CoCuGe2Zr2 (10-12) [P3m1] (no spin) was studied in r2SCAN+rVV10, where its surface energy equals 2.15 J/m2.
Ba4Fe4O11 (012) [P1] was studied in DFT-r2SCAN (remark: may be polar), where its surface energy equals 0.91 J/m2.
TiIrSi [Pnma] was studied in DFT-r2SCAN, where its mean energy of a set of vacancies equals 2.11 eV.
La3Ru2Ge4 [C2/m] was studied in a learned potential, on slabs that it relaxed and DFT didn't, where its mean surface energy of the equilibrium shape, from slabs that a learned potential relaxed and DFT didn't equals 1.34 J/m², its share of the equilibrium shape on its main form of face, from slabs that a learned potential relaxed and DFT didn't equals 13 %, its flatness of the equilibrium shape, from slabs that a learned potential relaxed and DFT didn't equals 1.05, its elongation of the equilibrium shape, from slabs that a learned potential relaxed and DFT didn't equals 1.13 and its sphericity of the equilibrium shape, from slabs that a learned potential relaxed and DFT didn't equals 0.96.
Within r2SCAN+rVV10, In2Se2Te [I41md] is found to have a shear modulus of 12 GPa and a Young's modulus of 29 GPa.
Within optB86b-vdW, 1T-Te2Zr [P-3m1] is found to have a volume of 29.7 Å³/atom.
Within r2SCAN+rVV10, NO6Ta3 [Cm] is found to have an electrons' distance to the next band at their edge of 0.47 eV, a holes' least distance to the next band, among the states near their edge of 0.13 eV, a hole mass in the lightest direction of 1.56 mₑ, a hole mass in the heaviest direction of 18.74 mₑ, a distance from the holes' edge to the other spin's of 0.00 eV and a holes' distance to the next band at their edge of 0.34 eV.
AgHfRbTe3 [P21/m] was studied in DFT-HSE06, where its calculated band gap equals 0.77 eV.
Within DFT-r2SCAN, AlIr7O48Sr24 [P1] is found to have a density of 6.26 g/cm³, an energy above competing phases of 28 meV/atom, a cohesive energy of 5.24 eV/atom and a states at Fermi level of 0.37 per eV per atom.
Within DFT-HSE06, BeHg2Te3 [Cc] is found to have a calculated least direct gap of 1.10 eV.
CaGeN2 [R-3m] was studied in DFT-r2SCAN, where its shear modulus equals 92 GPa and its Young's modulus equals 235 GPa.
Within HSE06 with spin-orbit coupling, BiGaIn2S6 [P21/m] is found to have a band gap with spin-orbit coupling in HSE06 of 2.34 eV, a spin splitting at the valence edge in HSE06 of 0.000 meV, a linear coefficient of the valence edge's spin splitting in HSE06 of 0.00 eV Å, a share of Rashba's pattern in the valence edge's spins in HSE06 of 0.00 %, a spin splitting at the conduction edge in HSE06 of 0.000 meV and a linear coefficient of the conduction edge's spin splitting in HSE06 of 0.00 eV Å.
GeMg6O8 [Fm-3m] was studied in DFT-r2SCAN, where its formation energy equals -2.77 eV/atom.
Within DFT-r2SCAN, GeZr (001) [Pnma] is found to have a work function of 3.77 eV.
Within r2SCAN+U, NaNdFeWO6 [P21] is found to have a density of 6.89 g/cm³ and an energy above competing phases of -14 meV/atom.
Within DD-r2SCANH with spin-orbit coupling, cubic O4Ru is found to have an excess of the least direct gap over the band gap by DD-r2SCANH of 0.00 eV.
Y3GeN2 [P63/mmc] was studied in DFT-r2SCAN, where its elongation of the equilibrium shape equals 1.58, its flatness of the equilibrium shape equals 1, its share of the equilibrium shape on its main form of face equals 53 %, its mean surface energy of the equilibrium shape equals 1.32 J/m², its formation energy of a 5 nm particle equals -1.335 eV per atom and its sphericity of the equilibrium shape equals 0.91.
Within spin-polarised G0W0 from HSE06 (with r2SCAN+U's spin-orbit coupling added), Ga2MnS4 [I-4] (start: HSE06) is found to have a band gap by G0W0 from HSE06 with spin-orbit coupling of 4.19 eV, a splitting of the conduction edge between the spins by G0W0 from HSE06 with spin-orbit coupling of 0.00 eV and a margin from the conduction edge up to the lowest empty d level by G0W0 from HSE06 with spin-orbit coupling of 0.51 eV.
Within HSEsol, brownmillerite-type In2O5Sr2 is found to have a volume of 15.1 Å³/atom. When In2O5Sr2 (Ima2) is measured, the volume is 15.46 Å³/atom (diffraction).
Vac_C^{0} in C3Ta2Zr [C2/m] was studied in DFT-r2SCAN, where its change of the net moment by a vacancy equals 0.00 μB.
ordered ZnTe0.75Se0.25 (102) [I-42m] was studied in DFT-r2SCAN, where its adsorption energy of whole CH4 in r2SCAN equals -0.09 eV.
pyrargyrite Ag3S3Sb was studied in DFT-r2SCAN, where its magnetic moment equals 0.00 μB/atom.
N3PZn2 [Cmc21] was studied in a calculation of effective masses (r2SCAN on HSE06's structure, without spin-orbit coupling), where its holes' distance to the next band at their edge equals 0.79 eV.
The (0001) surface of Y2CoNi5 [R3m] was studied in DFT-r2SCAN, where its surface energy equals 1.57 J/m2.
Within optB86b-vdW, HfSeTa [P4/nmm] is found to have a density of 12.26 g/cm³, an energy above competing phases of 405 meV/atom and a states at Fermi level of 0.70 per eV per atom.
HfNa2O6Te [R-3] was studied in DFT-HSE06, where its magnetic moment equals 0.00 μB/atom.
Cd8Zn23PdTe32 [P-42m] was studied in r2SCAN+rVV10, where its largest atomic moment equals 0.61 μB, its magnetisation equals 0.00 T and its lead of parallel spins over the best other order equals -13 meV per magnetic atom.
Within DFT-r2SCAN, Vac_Ga^{0} in GaNaP [C2/m] is found to have a change of the net moment by a vacancy of 0.21 μB.
Within DFT-HSE06, NaPrSe2 [R-3m] (remark: 4f levels left out) is found to have a calculated least direct gap of 3.26 eV.
F6MgSn [Fm-3m] was studied in DFT-r2SCAN, where its formation energy equals -3.16 eV/atom.
Within r2SCANh, Ag8B8HgO32Zn15 [I-4] is found to have a calculated band gap of 1.67 eV.
NaSe6Sn3 [C2/m] was studied in DFT-r2SCAN, where its density equals 4.96 g/cm³, its energy above competing phases equals 12 meV/atom, its cohesive energy equals 3.17 eV/atom and its states at Fermi level equals 0.24 per eV per atom.